Relaxed structures from a DFT study of interstitial Fe in Nb2O5 (C2/c)

They can include metastable forms and reference structures, such as a clean host or a free molecule. Learned potentials proposed many of the starting structures, and made any amorphous part.

A periodic cell (FeNb48O120, atomic moments summing to 2.1 μB), relaxed in r2SCAN:
169
Lattice="-12.7944 0 -0.0595 -3.5454 7.3394 -10.813 -3.5454 -7.3394 -10.813" pbc="T T T"
O -17.412 -0.41 -20.997
O -7.436 0.437 -20.264
O -10.252 -0.361 -19.631
O -12.777 0.28 -19.151
O -15.623 -0.289 -18.784
O -11.749 -2.08 -18.254
O -18.145 0.354 -18.289
Nb -9.944 -1.181 -17.584
Nb -6.379 -1.198 -17.567
O -8.157 -0.456 -17.578
Nb -16.334 1.269 -17.618
Nb -12.765 1.267 -17.618
O -14.553 1.991 -17.617
O -17.367 -2.083 -16.961
O -17.349 2.808 -16.978
O -10.968 0.362 -16.943
O -13.494 -0.281 -16.461
O -7.102 -2.736 -16.422
O -7.087 2.167 -16.435
O -16.334 0.278 -16.081
O -9.945 2.728 -16.059
O -9.942 -2.166 -16.05
O -12.469 -2.805 -15.557
O -12.46 2.079 -15.57
O -6.065 -0.361 -15.535
O -8.884 -4.441 -14.883
Nb -10.67 -3.707 -14.882
Nb -7.105 -3.716 -14.881
O -15.27 -1.99 -14.9
Nb -17.047 -1.253 -14.924
Nb -13.486 -1.248 -14.918
O -8.871 0.459 -14.895
Nb -10.657 1.184 -14.897
Nb -7.087 1.186 -14.893
O -15.266 2.891 -14.919
Nb -17.046 3.623 -14.923
Nb -13.48 3.62 -14.919
O -5.291 -2.803 -14.213
O -11.683 -0.358 -14.245
O -5.284 2.085 -14.219
O -11.678 4.524 -14.25
O -14.211 -4.631 -13.783
O -14.204 0.291 -13.764
O -14.198 5.162 -13.759
O -7.818 -2.163 -13.736
O -7.804 2.733 -13.731
O -17.052 -5.169 -13.373
O -17.055 -0.279 -13.382
O -10.647 2.165 -13.359
O -17.048 4.607 -13.387
O -10.657 -2.724 -13.348
O -13.164 -2.074 -12.879
O -13.173 2.803 -12.868
O -6.789 -4.527 -12.831
O -6.784 0.369 -12.844
O -6.775 5.26 -12.84
Nb -11.352 -6.109 -12.203
Nb -7.793 -6.08 -12.181
O -9.578 -5.357 -12.192
Nb -14.104 -3.657 -12.243
Nb -5.002 -3.588 -12.217
O -15.951 -2.922 -12.194
Nb -11.377 -1.171 -12.188
Nb -7.814 -1.171 -12.204
O -9.596 -0.442 -12.195
Nb -14.203 1.257 -12.215
Nb -4.982 1.273 -12.167
O -15.985 1.988 -12.215
Nb -11.371 3.703 -12.201
Nb -7.801 3.717 -12.195
O -9.586 4.441 -12.201
Nb -14.19 6.147 -12.225
Nb -4.969 6.155 -12.168
O -12.369 -4.548 -11.562
O -12.386 5.245 -11.552
O -6.014 -2.071 -11.53
O -12.392 0.374 -11.542
O -6.002 2.818 -11.518
O -14.9 -0.3 -11.075
O -14.914 4.603 -11.06
O -14.915 -5.202 -11.046
O -8.526 -2.716 -11.036
O -8.531 2.185 -11.026
O -8.511 7.055 -11.026
O -11.355 -7.079 -10.661
O -11.397 -2.164 -10.657
O -11.363 2.734 -10.655
O -4.926 -4.587 -10.576
O -4.996 0.303 -10.627
O -4.965 5.173 -10.632
Fe -15.937 -3.572 -10.163
O -13.898 -2.877 -10.151
O -13.892 2.081 -10.165
O -7.476 -5.251 -10.148
O -7.534 -0.342 -10.15
O -7.485 4.534 -10.145
Nb -14.886 -6.247 -9.474
Nb -5.683 -6.155 -9.473
O -10.297 -4.439 -9.505
Nb -12.088 -3.712 -9.476
Nb -8.518 -3.709 -9.504
O -3.992 -1.938 -9.453
Nb -14.9 -1.197 -9.478
Nb -5.78 -1.206 -9.453
O -10.303 0.464 -9.492
Nb -12.085 1.195 -9.495
Nb -8.534 1.218 -9.481
O -3.904 2.905 -9.463
Nb -14.91 3.626 -9.523
Nb -5.689 3.63 -9.47
O -10.281 5.329 -9.494
Nb -12.066 6.05 -9.496
Nb -8.502 6.073 -9.489
O -13.101 -5.276 -8.849
O -6.738 -2.8 -8.817
O -13.088 -0.354 -8.838
O -6.719 2.097 -8.815
O -13.104 4.52 -8.849
O -2.822 -4.599 -8.335
O -9.242 -2.165 -8.337
O -2.871 0.309 -8.289
O -9.248 2.748 -8.327
O -2.831 5.174 -8.3
O -12.076 2.173 -7.955
O -5.68 -5.173 -7.932
O -12.075 -2.727 -7.945
O -5.7 -0.25 -7.907
O -5.681 4.617 -7.937
O -8.206 -4.529 -7.45
O -14.593 -2.062 -7.452
O -14.603 2.817 -7.469
O -8.214 0.375 -7.442
Nb -6.401 -3.626 -6.785
O -4.616 -2.893 -6.784
Nb -12.792 -1.169 -6.787
Nb -9.224 -1.18 -6.802
O -11.007 -0.446 -6.788
Nb -6.411 1.286 -6.756
Nb -12.802 3.709 -6.796
Nb -9.235 3.727 -6.784
O -11.02 4.45 -6.787
Nb -2.83 -3.595 -6.731
Nb -2.84 1.284 -6.747
O -4.625 2.013 -6.747
O -7.422 -2.077 -6.131
O -13.825 0.368 -6.144
O -7.437 2.826 -6.117
O -9.942 -2.728 -5.637
O -3.55 -0.273 -5.599
O -9.947 2.164 -5.642
O -12.786 -2.164 -5.258
O -12.796 2.728 -5.26
O -6.402 0.29 -5.229
O -8.913 -0.37 -4.751
O -2.514 -2.812 -4.729
O -2.522 2.087 -4.705
O -5.324 -1.995 -4.086
Nb -7.113 -1.276 -4.092
Nb -3.542 -1.26 -4.067
O -11.729 0.445 -4.106
Nb -13.508 1.183 -4.096
Nb -9.942 1.173 -4.11
O -1.734 -0.365 -3.398
O -8.135 2.08 -3.43
O -4.255 0.277 -2.909
O -7.097 -0.295 -2.547
O -9.626 0.353 -2.057
O -12.431 -0.465 -1.41
O -2.434 0.371 -0.702

A periodic cell (FeNb48O120, charge +1, atomic moments summing to 3 μB), relaxed in r2SCAN:
169
Lattice="-12.7944 0 -0.0595 -3.5454 7.3394 -10.813 -3.5454 -7.3394 -10.813" pbc="T T T"
O -17.419 -0.412 -20.999
O -7.432 0.45 -20.252
O -10.249 -0.367 -19.632
O -12.773 0.277 -19.155
O -15.632 -0.287 -18.792
O -11.746 -2.084 -18.256
O -18.156 0.376 -18.289
Nb -9.944 -1.19 -17.581
Nb -6.382 -1.197 -17.569
O -8.158 -0.459 -17.579
Nb -16.32 1.267 -17.621
Nb -12.755 1.266 -17.624
O -14.546 1.994 -17.623
O -17.367 -2.082 -16.967
O -17.358 2.802 -16.98
O -10.965 0.36 -16.944
O -13.493 -0.279 -16.469
O -7.103 -2.736 -16.429
O -7.08 2.153 -16.44
O -16.329 0.277 -16.087
O -9.938 2.727 -16.057
O -9.941 -2.167 -16.044
O -12.468 -2.804 -15.557
O -12.455 2.076 -15.575
O -6.064 -0.365 -15.536
O -8.887 -4.443 -14.885
Nb -10.672 -3.709 -14.881
Nb -7.109 -3.719 -14.89
O -15.269 -1.991 -14.909
Nb -17.047 -1.256 -14.928
Nb -13.486 -1.248 -14.93
O -8.868 0.454 -14.894
Nb -10.655 1.178 -14.898
Nb -7.084 1.182 -14.892
O -15.265 2.892 -14.931
Nb -17.047 3.624 -14.919
Nb -13.478 3.618 -14.937
O -11.678 4.525 -14.254
O -5.291 -2.808 -14.221
O -11.68 -0.362 -14.245
O -5.279 2.08 -14.217
O -14.208 -4.64 -13.768
O -14.2 0.292 -13.769
O -14.206 5.161 -13.781
O -7.811 -2.166 -13.735
O -7.798 2.727 -13.733
O -17.047 -5.176 -13.378
O -17.05 -0.283 -13.388
O -10.647 2.164 -13.364
O -17.042 4.607 -13.386
O -10.66 -2.724 -13.346
O -13.169 -2.071 -12.887
O -13.17 2.812 -12.881
O -6.791 -4.53 -12.837
O -6.777 0.364 -12.843
O -6.769 5.255 -12.84
Nb -14.088 -3.644 -12.252
Nb -11.354 -6.116 -12.206
Nb -7.797 -6.088 -12.181
O -9.583 -5.362 -12.191
Nb -5.015 -3.598 -12.234
O -15.945 -2.935 -12.202
Nb -11.366 -1.165 -12.194
Nb -7.806 -1.175 -12.205
O -9.588 -0.44 -12.189
Nb -14.19 1.278 -12.235
Nb -4.972 1.268 -12.169
O -15.981 1.99 -12.227
Nb -11.36 3.712 -12.213
Nb -7.792 3.713 -12.198
O -9.579 4.44 -12.203
Nb -14.191 6.131 -12.246
Nb -4.967 6.156 -12.167
O -12.385 -4.553 -11.557
O -12.399 0.37 -11.553
O -12.385 5.247 -11.554
O -5.997 -2.068 -11.53
O -5.995 2.807 -11.519
O -14.922 -0.286 -11.088
O -14.908 4.6 -11.067
O -14.939 -5.2 -11.007
O -8.514 -2.719 -11.038
O -8.522 2.18 -11.028
O -8.511 7.051 -11.027
O -11.362 -7.084 -10.662
O -11.412 -2.166 -10.666
O -11.363 2.732 -10.669
O -4.951 -4.597 -10.594
O -4.968 0.284 -10.63
O -4.964 5.172 -10.633
Fe -16.001 -3.574 -10.233
O -13.925 -2.859 -10.159
O -13.891 2.08 -10.176
O -7.482 -5.255 -10.142
O -7.512 -0.348 -10.147
O -7.48 4.529 -10.148
Nb -14.865 -6.28 -9.478
Nb -5.686 -6.16 -9.469
O -10.3 -4.431 -9.509
Nb -12.09 -3.71 -9.485
Nb -8.513 -3.709 -9.504
Nb -14.88 -1.16 -9.5
Nb -5.753 -1.211 -9.457
O -10.298 0.461 -9.499
Nb -12.073 1.206 -9.505
Nb -8.524 1.211 -9.486
O -3.898 2.904 -9.466
Nb -14.907 3.624 -9.527
Nb -5.684 3.627 -9.47
O -10.275 5.32 -9.49
Nb -12.049 6.037 -9.499
Nb -8.493 6.068 -9.49
O -3.952 -1.961 -9.384
O -13.099 4.521 -8.854
O -13.112 -5.27 -8.848
O -6.711 -2.797 -8.825
O -13.092 -0.352 -8.849
O -6.715 2.092 -8.816
O -2.86 -4.539 -8.375
O -9.229 -2.163 -8.345
O -2.862 0.321 -8.297
O -9.243 2.74 -8.328
O -2.825 5.18 -8.304
O -12.082 -2.728 -7.955
O -12.074 2.174 -7.962
O -5.681 -5.17 -7.934
O -5.701 -0.259 -7.914
O -5.677 4.613 -7.936
O -8.196 -4.527 -7.455
O -14.603 -2.078 -7.46
O -14.602 2.819 -7.471
O -8.209 0.374 -7.444
Nb -6.394 -3.629 -6.777
O -4.599 -2.909 -6.757
Nb -12.796 -1.176 -6.789
Nb -9.223 -1.179 -6.809
O -11.008 -0.455 -6.8
Nb -6.413 1.287 -6.757
O -4.623 2.007 -6.753
Nb -12.801 3.71 -6.797
Nb -9.235 3.722 -6.789
O -11.019 4.448 -6.793
Nb -2.815 -3.62 -6.743
Nb -2.837 1.287 -6.746
O -7.416 -2.082 -6.134
O -13.822 0.366 -6.15
O -7.435 2.823 -6.115
O -9.937 -2.733 -5.654
O -3.546 -0.276 -5.602
O -9.947 2.165 -5.638
O -12.785 -2.167 -5.261
O -12.795 2.727 -5.263
O -6.399 0.286 -5.233
O -8.913 -0.374 -4.759
O -2.513 -2.814 -4.728
O -2.522 2.087 -4.71
O -5.32 -1.995 -4.082
Nb -7.106 -1.278 -4.094
Nb -3.535 -1.263 -4.071
O -11.726 0.443 -4.109
Nb -13.503 1.179 -4.102
Nb -9.936 1.163 -4.114
O -1.734 -0.364 -3.399
O -8.138 2.078 -3.428
O -4.257 0.274 -2.908
O -7.099 -0.295 -2.55
O -9.627 0.344 -2.059
O -12.427 -0.468 -1.407
O -2.437 0.369 -0.701

A periodic cell (FeNb48O120, charge +3, atomic moments summing to 4.8 μB), relaxed in r2SCAN:
169
Lattice="-12.7944 0 -0.0595 -3.5454 7.3394 -10.813 -3.5454 -7.3394 -10.813" pbc="T T T"
O -17.425 -0.424 -21.001
O -7.441 0.477 -20.265
O -10.242 -0.372 -19.614
O -12.765 0.273 -19.149
O -15.642 -0.279 -18.792
O -18.161 0.383 -18.271
O -11.742 -2.087 -18.244
Nb -9.938 -1.205 -17.555
O -8.157 -0.458 -17.567
Nb -16.3 1.29 -17.611
Nb -12.74 1.258 -17.615
O -14.532 2 -17.61
Nb -6.392 -1.213 -17.546
O -17.37 -2.082 -16.956
O -17.347 2.808 -16.956
O -10.964 0.35 -16.931
O -13.501 -0.282 -16.465
O -7.122 -2.744 -16.428
O -7.079 2.164 -16.416
O -16.313 0.282 -16.078
O -9.93 2.715 -16.056
O -9.936 -2.17 -16.013
O -12.443 2.071 -15.569
O -12.47 -2.803 -15.549
O -6.064 -0.366 -15.527
O -8.906 -4.453 -14.876
Nb -10.696 -3.704 -14.863
Nb -7.149 -3.721 -14.887
O -15.275 -1.998 -14.879
Nb -17.035 -1.221 -14.938
Nb -13.493 -1.241 -14.923
O -8.865 0.447 -14.874
Nb -10.651 1.17 -14.884
Nb -7.084 1.183 -14.876
O -15.249 2.883 -14.912
Nb -17.025 3.611 -14.887
Nb -13.464 3.617 -14.94
O -5.276 -2.814 -14.212
O -11.685 -0.372 -14.225
O -5.271 2.077 -14.201
O -11.668 4.529 -14.249
O -14.244 -4.633 -13.763
O -14.194 0.301 -13.765
O -14.203 5.165 -13.795
O -7.802 -2.173 -13.718
O -7.79 2.728 -13.718
O -17.047 -5.189 -13.375
O -17.046 -0.289 -13.376
O -10.641 2.168 -13.358
O -17.037 4.609 -13.364
O -10.681 -2.73 -13.321
O -13.207 -2.082 -12.867
O -13.156 2.83 -12.878
O -6.798 -4.542 -12.828
O -6.774 0.361 -12.824
O -6.763 5.26 -12.824
Nb -14.113 -3.656 -12.258
Nb -5.082 -3.599 -12.326
Nb -14.195 6.116 -12.253
Nb -11.378 -6.118 -12.197
Nb -7.833 -6.116 -12.151
O -9.604 -5.359 -12.168
Nb -11.378 -1.158 -12.187
Nb -7.806 -1.166 -12.188
O -9.596 -0.452 -12.166
Nb -14.179 1.308 -12.244
Nb -4.963 1.271 -12.155
O -15.978 1.999 -12.225
Nb -11.34 3.734 -12.222
Nb -7.778 3.711 -12.184
O -9.564 4.451 -12.193
Nb -4.96 6.16 -12.151
O -16.008 -3.028 -12.043
O -12.378 5.253 -11.55
O -12.448 -4.547 -11.527
O -5.99 -2.08 -11.532
O -12.395 0.384 -11.55
O -5.985 2.806 -11.502
O -14.91 -0.25 -11.078
O -14.906 4.594 -11.07
O -8.516 -2.716 -11.025
O -8.51 2.173 -11.017
O -8.509 7.042 -11.007
O -14.964 -5.143 -10.899
O -11.374 -7.079 -10.651
O -11.485 -2.165 -10.655
O -11.34 2.751 -10.665
O -4.922 -4.529 -10.597
O -4.936 0.271 -10.622
O -4.963 5.183 -10.613
O -13.877 2.092 -10.17
O -7.475 -5.245 -10.142
O -14.069 -2.825 -10.096
O -7.473 -0.359 -10.132
O -7.475 4.525 -10.128
Fe -3.287 -3.74 -9.975
Nb -5.726 -6.184 -9.467
O -10.324 -4.407 -9.488
Nb -12.108 -3.705 -9.476
Nb -8.521 -3.695 -9.489
Nb -5.72 -1.215 -9.453
Nb -14.819 -1.044 -9.464
O -10.284 0.46 -9.492
Nb -8.502 1.208 -9.475
Nb -12.03 1.257 -9.519
O -3.888 2.906 -9.453
Nb -14.901 3.63 -9.523
Nb -5.67 3.63 -9.454
O -10.273 5.302 -9.473
Nb -12.04 6.03 -9.487
Nb -8.498 6.044 -9.464
Nb -14.852 -6.35 -9.413
O -3.859 -1.996 -9.43
O -13.122 -5.265 -8.822
O -6.692 -2.793 -8.83
O -13.077 -0.333 -8.841
O -6.7 2.087 -8.805
O -13.098 4.525 -8.845
O -2.874 -4.56 -8.311
O -9.22 -2.159 -8.344
O -2.894 0.329 -8.281
O -9.231 2.73 -8.318
O -2.818 5.194 -8.299
O -5.675 -5.159 -7.957
O -12.065 2.183 -7.956
O -12.106 -2.715 -7.95
O -5.67 -0.272 -7.913
O -5.673 4.609 -7.914
O -8.189 -4.528 -7.454
O -14.6 2.815 -7.459
O -14.603 -2.057 -7.417
O -8.188 0.366 -7.436
Nb -6.399 -3.636 -6.768
O -4.592 -2.905 -6.76
Nb -12.78 -1.176 -6.75
Nb -9.214 -1.182 -6.8
O -10.995 -0.454 -6.785
Nb -12.798 3.714 -6.781
Nb -9.236 3.714 -6.779
O -11.016 4.448 -6.783
Nb -2.808 -3.568 -6.659
Nb -6.417 1.285 -6.749
Nb -2.842 1.313 -6.708
O -4.619 2.012 -6.738
O -7.407 -2.085 -6.122
O -13.821 0.369 -6.143
O -7.433 2.816 -6.101
O -9.928 -2.74 -5.66
O -3.542 -0.271 -5.581
O -9.948 2.162 -5.627
O -12.798 2.725 -5.252
O -12.773 -2.166 -5.229
O -6.393 0.286 -5.225
O -8.907 -0.376 -4.754
O -2.509 -2.816 -4.705
O -2.532 2.093 -4.699
O -5.314 -1.996 -4.068
Nb -7.093 -1.271 -4.084
O -11.723 0.433 -4.101
Nb -9.931 1.148 -4.114
Nb -13.496 1.166 -4.103
Nb -3.536 -1.25 -4.045
O -1.736 -0.363 -3.386
O -8.166 2.085 -3.407
O -4.274 0.276 -2.893
O -7.111 -0.285 -2.536
O -9.639 0.35 -2.05
O -12.421 -0.464 -1.397
O -2.436 0.387 -0.691

A periodic cell (FeNb48O120, charge +5, atomic moments summing to 2.9 μB), relaxed in r2SCAN:
169
Lattice="-12.7944 0 -0.0595 -3.5454 7.3394 -10.813 -3.5454 -7.3394 -10.813" pbc="T T T"
O -17.448 -0.386 -21.018
O -7.442 0.469 -20.285
Nb -18.419 0.961 -20.166
O -10.234 -0.364 -19.598
O -12.757 0.281 -19.15
O -15.688 -0.258 -18.807
O -18.217 0.423 -18.27
O -11.745 -2.084 -18.244
O -8.163 -0.46 -17.56
Nb -16.286 1.323 -17.631
Nb -12.73 1.25 -17.611
O -14.528 2.016 -17.61
Nb -9.938 -1.215 -17.541
Nb -6.412 -1.241 -17.526
O -17.378 -2.079 -16.954
O -17.363 2.815 -16.983
O -10.968 0.346 -16.92
O -13.512 -0.278 -16.476
O -7.081 2.147 -16.474
O -7.142 -2.76 -16.426
O -16.314 0.302 -16.089
O -9.931 -2.172 -15.994
O -9.926 2.718 -16.039
O -12.469 -2.8 -15.553
O -12.438 2.067 -15.561
O -6.073 -0.37 -15.526
Nb -17.015 -1.174 -14.963
O -8.92 -4.47 -14.876
Nb -10.718 -3.697 -14.858
Nb -7.187 -3.734 -14.878
O -15.276 -1.998 -14.873
Nb -13.501 -1.23 -14.929
O -8.86 0.456 -14.867
Nb -10.649 1.172 -14.872
Nb -7.084 1.2 -14.902
O -15.251 2.877 -14.91
Nb -17.016 3.608 -14.888
Nb -13.461 3.613 -14.941
O -5.238 -2.814 -14.183
O -11.685 -0.384 -14.207
O -5.28 2.078 -14.213
O -11.667 4.526 -14.245
O -14.269 -4.628 -13.788
O -14.193 0.31 -13.775
O -14.209 5.168 -13.813
O -7.785 -2.184 -13.716
O -7.784 2.738 -13.737
O -17.046 -0.284 -13.38
O -17.05 4.611 -13.372
O -17.031 -5.203 -13.333
O -10.698 -2.743 -13.305
O -10.645 2.163 -13.345
O -13.226 -2.079 -12.883
O -13.161 2.837 -12.875
O -6.789 -4.541 -12.797
O -6.777 0.357 -12.826
O -6.768 5.266 -12.818
Nb -5.119 -3.598 -12.384
Nb -14.076 -3.668 -12.292
Nb -14.205 6.111 -12.267
Nb -11.372 -6.15 -12.216
Nb -7.804 -1.16 -12.191
Nb -11.388 -1.147 -12.192
Nb -14.183 1.314 -12.249
Nb -4.965 1.266 -12.15
O -15.987 1.998 -12.229
Nb -11.341 3.745 -12.228
Nb -7.774 3.701 -12.189
O -9.563 4.446 -12.19
Nb -7.852 -6.142 -12.108
O -9.606 -5.355 -12.149
O -9.604 -0.473 -12.148
Nb -4.963 6.165 -12.142
O -16.001 -3.044 -11.938
O -12.395 0.39 -11.557
O -12.485 -4.564 -11.522
O -5.993 -2.103 -11.526
O -5.991 2.797 -11.498
O -12.382 5.266 -11.546
O -14.908 -0.25 -11.077
O -14.909 4.599 -11.077
O -8.519 -2.723 -11.028
O -8.509 2.162 -11.022
O -8.494 7.045 -10.983
O -15.041 -5.085 -10.881
O -11.381 -7.075 -10.652
O -11.591 -2.183 -10.662
O -11.342 2.764 -10.657
O -4.908 0.239 -10.625
O -4.972 5.182 -10.608
O -4.778 -4.422 -10.489
O -13.886 2.089 -10.166
O -7.409 -5.211 -10.146
Fe -15.974 -3.702 -10.13
O -14.215 -2.862 -10.086
O -7.463 -0.375 -10.131
O -7.483 4.522 -10.12
O -10.314 -4.422 -9.468
Nb -12.072 -3.724 -9.475
Nb -8.503 -3.674 -9.483
O -3.842 -2.104 -9.456
Nb -5.732 -1.218 -9.463
O -10.285 0.454 -9.489
Nb -8.505 1.213 -9.472
Nb -12.018 1.28 -9.53
Nb -14.902 3.634 -9.529
O -10.281 5.312 -9.46
Nb -12.05 6.033 -9.494
Nb -5.73 -6.19 -9.443
Nb -14.834 -0.984 -9.434
O -3.889 2.908 -9.446
Nb -5.669 3.629 -9.447
Nb -8.502 6.019 -9.435
O -13.086 -0.342 -8.852
O -13.162 -5.248 -8.822
O -6.696 -2.8 -8.824
O -6.699 2.077 -8.804
O -13.105 4.532 -8.846
O -2.948 -4.456 -8.469
O -9.221 -2.16 -8.352
O -2.953 0.315 -8.273
O -9.231 2.728 -8.322
O -2.817 5.205 -8.299
O -12.119 -2.717 -7.963
O -12.074 2.177 -7.95
O -5.662 -5.175 -7.928
O -5.666 -0.288 -7.92
O -5.682 4.603 -7.903
O -14.609 2.811 -7.455
O -8.177 -4.531 -7.447
O -14.615 -2.058 -7.425
O -8.184 0.355 -7.436
Nb -6.41 -3.653 -6.762
O -4.592 -2.899 -6.785
Nb -12.778 -1.175 -6.752
Nb -9.218 -1.19 -6.798
O -10.993 -0.459 -6.78
Nb -6.427 1.281 -6.75
Nb -12.802 3.71 -6.776
Nb -9.245 3.704 -6.774
O -11.021 4.445 -6.782
Nb -2.849 1.327 -6.687
O -4.622 2.007 -6.727
Nb -2.823 -3.523 -6.617
O -7.405 -2.092 -6.114
O -13.828 0.361 -6.141
O -7.435 2.812 -6.102
O -9.921 -2.752 -5.667
O -3.551 -0.266 -5.57
O -9.947 2.156 -5.632
O -12.785 -2.174 -5.236
O -6.398 0.278 -5.226
O -12.812 2.728 -5.24
O -8.908 -0.385 -4.759
O -2.534 -2.813 -4.737
O -2.542 2.094 -4.686
O -5.311 -1.999 -4.063
Nb -7.086 -1.284 -4.098
O -11.73 0.427 -4.104
Nb -9.93 1.13 -4.123
Nb -13.49 1.172 -4.088
Nb -3.546 -1.217 -4.022
O -1.742 -0.356 -3.381
O -8.181 2.084 -3.406
O -4.282 0.294 -2.881
O -7.108 -0.289 -2.539
O -9.648 0.354 -2.061
O -12.426 -0.463 -1.406
O -2.411 0.416 -0.676

A periodic cell (FeNb20O50, charge +4, atomic moments summing to 2 μB), relaxed in r2SCAN with forces of up to 0.27 eV/Å left:
71
Lattice="6.3972 -7.3394 0.0298 -7.8231 -2.4465 5.3619 -4.9713 -7.3394 -5.4214" pbc="T T T"
Nb -0.681 -13.613 -4.18
Nb -3.562 -10.988 -4.072
O -5.31 -6.946 -4.05
Nb -3.563 -6.141 -4.048
O -1.709 -15.061 -3.402
O -1.702 -10.195 -3.354
O 2.174 -11.946 -2.882
O -4.227 -9.51 -2.872
O -0.635 -12.594 -2.533
O -7.065 -10.069 -2.506
O -0.707 -7.649 -2.511
O 3.162 -9.4 -2.043
O -3.215 -6.974 -2.022
O -3.267 -11.803 -1.757
Nb -1.082 -11.025 -1.623
Nb -4.304 -13.519 -1.398
O -6.042 -12.702 -1.389
Nb -7.831 -8.528 -1.394
Nb -4.261 -8.464 -1.361
Nb -1.369 -6.112 -1.373
O 0.379 -5.309 -1.379
Nb 2.282 -11.074 -1.276
O 0.519 -10.168 -1.309
O -6.033 -7.816 -1.347
Nb 2.146 -5.988 -1.235
O -2.445 -14.308 -0.69
O -8.888 -11.872 -0.735
O -2.389 -9.502 -0.723
O 3.98 -7.007 -0.693
O -2.381 -4.545 -0.705
O -4.973 -14.977 -0.22
O -4.828 -10.181 -0.169
O 1.457 -7.619 -0.211
O -4.974 -5.198 -0.241
O 1.405 -2.719 -0.187
Fe -3.176 -11.02 -0.015
O -1.524 -11.858 0.14
O -7.805 -14.419 0.176
O -7.785 -9.503 0.175
O -1.378 -7.063 0.187
O -1.371 -2.191 0.179
O -10.375 -10.156 0.643
O -3.967 -12.537 0.693
O -3.906 -7.728 0.658
O 2.461 -5.245 0.71
O -3.87 -2.828 0.671
Nb -8.645 -10.963 1.247
O -6.88 -11.875 1.269
Nb 1.466 -8.635 1.307
O -6.715 -6.887 1.293
Nb -8.487 -6.246 1.297
Nb -4.916 -6.169 1.332
O -0.313 -9.333 1.355
Nb -2.056 -8.523 1.368
O -0.316 -4.464 1.371
Nb -2.097 -3.73 1.401
Nb -5.276 -11.029 1.586
O -3.086 -10.237 1.737
O -9.536 -7.729 1.954
O -3.143 -5.272 1.993
O 0.76 -7.036 2.445
O -5.687 -4.63 2.442
O -5.725 -9.45 2.489
O -8.529 -5.196 2.811
O -2.135 -7.654 2.94
O -4.642 -6.981 3.368
O -4.64 -2.084 3.363
Nb -2.79 -11.056 4.027
O -1.068 -10.233 4.016
Nb -5.681 -3.625 3.954
Nb -2.852 -6.063 4.081

A periodic cell (FeNb20O50, charge +5, net moment 3 μB), relaxed in HSE06 with forces of up to 0.20 eV/Å left:
71
Lattice="6.3972 -7.3394 0.0298 -7.8231 -2.4465 5.3619 -4.9713 -7.3394 -5.4214" pbc="T T T"
Nb -3.499 -10.995 -4.092
O -5.304 -6.804 -4.062
Nb -0.758 -13.52 -4.01
Nb -3.505 -6.383 -3.904
O -1.734 -15.009 -3.36
O -1.72 -10.119 -3.391
O 2.038 -11.782 -3.071
O -4.202 -9.482 -2.882
O -7.142 -10.063 -2.63
O -0.759 -7.599 -2.615
O -0.759 -12.502 -2.55
O -3.244 -11.895 -2.082
O -3.287 -6.946 -2.038
O 3.133 -9.429 -1.95
Nb -4.082 -13.443 -1.446
Nb -7.815 -8.605 -1.403
Nb -4.261 -8.58 -1.35
O -6.053 -7.925 -1.364
Nb -1.404 -6.031 -1.381
Nb -1.449 -10.979 -1.344
Nb 2.163 -10.884 -1.25
O 0.368 -10.357 -1.315
O 0.381 -5.414 -1.306
Nb 2.137 -6.118 -1.233
O -6.038 -12.89 -1.105
O -8.833 -11.926 -0.758
O -2.542 -14.387 -0.696
O -2.457 -9.447 -0.72
O 4.001 -6.967 -0.663
O -2.46 -4.548 -0.727
O -4.957 -10.06 -0.173
O -4.947 -5.202 -0.242
O 1.47 -2.721 -0.174
O 1.493 -7.593 -0.085
O -5.077 -14.869 -0.015
O -1.667 -12.001 0.116
O -7.838 -9.591 0.085
O -1.456 -7.057 0.097
O -1.433 -2.169 0.137
O -7.61 -14.212 0.25
O -10.348 -10.162 0.608
O -3.97 -2.812 0.605
Fe -6.013 -13.514 0.669
O -4.27 -12.645 0.726
O -3.953 -7.671 0.669
O 2.558 -5.189 0.672
Nb -5.004 -6.158 1.244
O -6.691 -11.876 1.31
Nb -8.527 -11.068 1.303
O -0.349 -9.261 1.301
Nb -2.103 -8.513 1.284
O -6.792 -6.813 1.294
Nb -8.56 -6.189 1.33
Nb -2.066 -3.677 1.286
Nb -4.88 -10.807 1.429
Nb 1.419 -8.638 1.387
O -0.32 -4.351 1.379
O -3.172 -10.109 1.986
O -9.611 -7.698 1.994
O -3.096 -5.248 2.031
O 0.694 -7.079 2.529
O -5.624 -4.663 2.481
O -5.76 -9.51 2.563
O -2.122 -7.614 2.819
O -8.619 -5.148 2.765
O -4.665 -2.124 3.323
O -4.623 -7.023 3.407
Nb -3.014 -6.063 3.821
Nb -2.819 -10.948 4.046
O -1.044 -10.335 4.024
Nb -5.671 -3.664 3.957
